{"compound": "Li2CdSnS4", "space_group": "Pmn21", "system": "+1.5% biaxial strain in the (010) plane", "method": "r2SCAN", "lattice constant a [Å]": 8.126, "lattice constant b [Å]": 6.874, "lattice constant c [Å]": 6.629, "density [g/cm³]": 3.347, "mean distance to the nearest neighbour [Å]": 2.432, "shortest distance from Li to its first shell of neighbours [Å]": 2.431, "lab value": "Li2CdSnS4 (Pmn21): a = 7.955, b = 6.968, c = 6.489 Å (296 K, diffraction, on the paper's own axes)"}
{"compound": "Co2O9Te3", "space_group": "P63/m", "method": "PBE+U", "lattice constant a [Å]": 8.268, "lattice constant c [Å]": 7.416}